Computed values

When Hf2TaS2Se4 [P3m1] (+1.6% uniaxial strain along [0001], other dimensions held) is calculated with r2SCAN+rVV10, the density of states within about 0.2 eV of the Fermi energy is 0.286 states/eV per atom, the E_strain is 0.553 meV/atom and the axial stress under uniaxial loading (tensile positive) is 0.559 GPa.

We ran PET-OMat-S (machine-learned potential) on CsCl-type CoSi [Pm-3m] (+0.5% uniaxial strain along [111]) and found that its atomic volume is 10.8 A^3/atom.

We ran r2SCAN+D3(BJ) on C4H20Cl6Ir2O6 [P-1] (ε_[100] = +1.5%, uniaxial) and found that its atomic volume is 11.0 A^3/atom.

When Gd2CN2O2 [P-3m1] is calculated with SevenNet-0 (machine-learned potential), the atomic volume is 14.8 A^3/atom.

When HfV2N3 [P2_1/m] (at the lattice parameters of HfTi2N3) is calculated with MACE-MPA-0 (machine-learned potential), the bulk modulus is 151 GPa.

Experimentally, CO2 (Pa-3) at ambient pressure has a volume of 14.82 Å³/atom (150 K, diffraction). When CO2 phase I (external pressure of 1 GPa) is calculated with rVV10, the atomic volume is 13.0 A^3/atom.

We ran HSE06 hybrid DFT on Ga2Al5Sb7 [R3m] (ε_biax = +2% in the (0001) plane) and found that its calculated band gap is 0.85 eV.

When Ca8Bi3SbO2 [Amm2] is calculated with DFT (PBEsol), the hole conductivity effective mass (directional harmonic mean) is 0.195 mₑ.

When Mo2ZnO4 [Fd-3m] (ε_[110] = -1.5%, uniaxial) is calculated with HSE06 hybrid DFT, the density of states within about 0.4 eV of the Fermi energy is 0.082 states/eV per atom.

When BaSiCl6 [Fm-3m] is calculated with DFT (PBEsol), the CBM effective mass is 0.56 mₑ.

We ran r2SCAN meta-GGA on Nb2TaV2Al [C2/m] ([001], [010] shear strain component = +1.5%) and found that its mean nearest-neighbour distance is 2.655 angstrom, its d_min(Ta–first shell) is 2.526 angstrom and its maximum first-shell Ta–neighbour separation r_max is 3.079 angstrom.

When TaMnNi5Rh [Pmmm] (ε_[010] = +0.8%, uniaxial) is calculated with r2SCAN meta-GGA, the maximum first-shell Mn–neighbour separation r_max is 2.589 angstrom and the avg. transverse strain εT is -0.234 %.

When CsMg2Hg2As3 [Pmmm] is calculated with DFT (PBEsol), the E_f is -0.38 eV per atom.

We ran r2SCAN+rVV10 on NbRuCu4 [F-43m] and found that its atomic volume is 12.5 A^3/atom.

We ran DFT (PBEsol) on SnAu2InBi [P3m1] and found that its E_f is -0.01 eV per atom.

We ran DFT (PBEsol) on CaPdGaGe [R3m] and found that its atomic volume is 20.5 A^3/atom.